According to DFT (r2SCAN), La3B2N4 (#71) has a B0 of 144 GPa.
At the DFT (r2SCAN) level, intermetallic LaPtSn (#44) shows a B0 of 88 GPa.
At the r2SCAN+rVV10 level, cesium potassium gold antimonide (Cs2K2AuSb) (#187) shows a B0 of 15 GPa.
According to DFT (r2SCAN), tungsten cobalt boride (W2CoB) (#63) has a B0 of 291 GPa.
According to DFT (r2SCAN), SrCaZn2Ga2 (P-3m1) (no spin) has a B0 of 49 GPa.
At the DFT (r2SCAN) level, Li7Au2As3 (P3m1) (no spin) shows a B0 of 56 GPa.
At the DFT (r2SCAN) level, intermetallic YNi (#221) shows a B0 of 90 GPa.
According to DFT (r2SCAN), intermetallic Ru3Ir (#194) has a B0 of 353 GPa.
According to DFT (r2SCAN), magnesium indium gallium oxide (Mg2InGaO5) (#186) has a B0 of 156 GPa.
At the DFT (r2SCAN) level, MgNiIn2 (Cmcm) shows a B0 of 77 GPa.
At the DFT (r2SCAN) level, lanthanum iron phosphide (LaFe4P12) (#204) shows a B0 of 164 GPa. When it is measured, the bulk modulus is 150 GPa (powder, high-pressure synchrotron XRD).
At the r2SCAN+rVV10 level, K4Hg2I3Br5 (#1) shows a B0 of 12 GPa.
According to DFT-PBE, sodium molybdenum rhenium oxide (NaMoReO6) (#129) has a B0 of 215 GPa.
According to DFT (r2SCAN), PbF4 (I41/amd) has a B0 of 60 GPa.
At the DFT-PBE level, lanthanum iridium aluminum silicide (LaIr2AlSi) (#107) shows a B0 of 135 GPa.
According to DFT-PBE, lead palladium oxide (PbPd3O4) (#223) has a B0 of 153 GPa.
At the DFT (r2SCAN) level, zirconium copper boride (ZrCuB) (#63) shows a B0 of 173 GPa.
At the DFT-PBE level, nickel arsenide (Ni9As) (#83) shows a B0 of 190 GPa.
At the DFT (r2SCAN) level, europium magnesium silicide (EuMgSi) (#189) shows a B0 of 51 GPa.
At the DFT (r2SCAN) level, europium lutetium beryllium silicide (Eu2LuBe2Si4) (#38) shows a B0 of 81 GPa.
At the DFT (r2SCAN) level, τ-MnAl (P4/mmm) shows a B0 of 97 GPa.
According to DFT (r2SCAN), Pr2NiMnO6 (P21/c) has a B0 of 174 GPa.
At the DFT-PBE level, tongbaite (chrome carbide) shows a B0 of 322 GPa. In experiments on it, the bulk modulus is 292 GPa (powder, synchrotron XRD in a diamond anvil cell to 44.5 GPa).
At the r2SCAN+rVV10 level, Rb5SbO4F2 (#38) shows a B0 of 29 GPa.
At the r2SCAN+rVV10 level, potassium silver actinium telluride (KAg2AcTe4) (#107) shows a B0 of 33 GPa.
According to DFT (r2SCAN), La2GeTe (#194) has a B0 of 56 GPa.
At the DFT (r2SCAN) level, antiperovskite Sc3PbB shows a B0 of 84 GPa.
According to DFT (r2SCAN), zirconium beryllium sulfide (Zr2Be2S) (#187) has a B0 of 129 GPa.
According to r2SCAN+rVV10, Na2Mg3C6Cl8 (#12) has a B0 of 47 GPa.
According to DFT (r2SCAN), scheelite-type yttrium orthovanadate (#88) has a B0 of 156 GPa. Experiment gives it a bulk modulus of 138 GPa (powder, high-pressure XRD).
According to DFT (r2SCAN), intermetallic MgGa2 (#194) has a B0 of 61 GPa.
At the r2SCAN+rVV10 level, CaSnO2F2 (#14) shows a B0 of 118 GPa.